Si$_{9}$C (R3m, no. 160), (11-20) slab, 5.5 Å film by DFT (PBEsol) => surface energy σ 1.14 J/m²
CaCN$_{2}$ (R-3m, no. 166), (11-20) slab, 5.6 Å film by r2SCAN meta-GGA => electron affinity χ 1.29 eV
InGaTe2 (I222) by r2SCAN meta-GGA (remark: doubtful: it includes the strain energy of another functional's geometry) => enthalpy of formation -0.30 eV per atom
Sb$_{3}$Ga$_{3}$Se$_{6}$TeS$_{2}$, ultrathin sheet by DFT (PBE) (remark: doubtful) => electron affinity χ 4.44 eV
Pd (Fm-3m) by vdW-DF-C09 => electronic DOS in a window of about ±0.2 eV centered on the Fermi energy 2.135 states/eV per atom, average v$_{F}$ 2.909 10⁵ m/s
HfTe$_{2}$, neutral V$_{Te}$ defect in a sheet, 36-atom cell, Te-rich by DFT (PBE) (remark: doubtful: it includes the strain energy of another functional's geometry) => formation energy 2.39 eV
AlBN$_{2}$ (P3m1, no. 156), neutral B$_{Al}$ defect, 36-atom cell by DFT (PBEsol) => average displacement of first-nearest-neighbor atoms away from the defect site -0.195 Å, maximum change in position of a host atom 0.199 Å
w-BN (P6$_{3}$mc, no. 186), (11-20) slab, 7.6 Å film by revPBE => calculated lowest direct bandgap 4.292 eV [observed: BN (hexagonal layered, P63/mmc): smallest direct gap 6.36 eV (film, 300 K, photocurrent excitation spectroscopy)]
ordered Hg$_{0.8}$Zn$_{0.2}$Se (R3m, no. 160), (11-20) slab, 4.3 Å film by r2SCAN+D3(BJ) => electron affinity χ 4.02 eV
Sr$_{2}$Cu$_{2}$SiGe (Pmm2, no. 25), neutral V$_{Ge}$ defect, 24-atom cell by DFT (PBEsol) => average displacement of first-nearest-neighbor atoms away from the defect site 0.181 Å, maximum change in position of a host atom 0.185 Å
MgInGaSnN$_{4}$ (Pm, no. 6) by DFT (PBEsol) => crystallographic density D$_{x}$ 5.847 g cm⁻³, average nearest-neighbour interatomic distance 2.020 Å, cell length a 5.465 Å, length of lattice vector b 3.364 Å, lattice parameter c 5.925 Å, angle between the a and c axes of the conventional cell 90.17 degrees
Ti$_{2}$TaNbSi$_{8}$ (Pm, no. 6) by MS2 (remark: doubtful: it includes the strain energy of another functional's geometry) => enthalpy of mixing ΔH$_{mix}$ from the P21/m end members TiNbSi$_{4}$ and TiTaSi$_{4}$ -0.343 meV/atom